Computed values

In₃AlNSb₃ (Cm) was studied in DFT-r2SCAN, where its volume equals 25 Å^3/atom.

Within DFT-PBEsol, Ti₄Cr (I4/m) is found to have a volume of 15 Å^3/atom.

Within PET-MAD-S 1.6+D3(BJ) (machine-learned potential), zinc-blende indium nitride is found to have a volume of 15 Å^3/atom. As measured, InN (P63mc) has a volume of 15.39 Å³/atom (diffraction).

Within DFT-PBEsol, SrAg₂Se₂ (P-3m1) is found to have a volume of 24 Å^3/atom.